DFT results

When TiZrN in Pmn21 is calculated with PBE, the energy of formation is -1.2 eV/atom. When rhombohedral Bi in R-3m (-1.5% biaxial strain parallel to (0001), zero out-of-plane strain) is calculated with r2SCAN (remark: without LO-TO splitting), the top optical phonon is 116 cm-1. Experiment gives unstrained Bi (rhombohedral (A7), R-3m) a highest zone-centre phonon of 98 cm⁻¹ (Raman). When In2O in Pn-3m is calculated with r2SCAN+rVV10, the density of states within about 0.2 eV of the Fermi level is 0.413 states/eV per atom. When MgZn7O8 in Pm (-1.6% uniaxial strain along [010]) is calculated with PET-OMat-S (machine-learned potential), the energy relative to the unstrained cell is 1.195 meV/atom and the uniaxial stress, positive in tension is -1.986 GPa.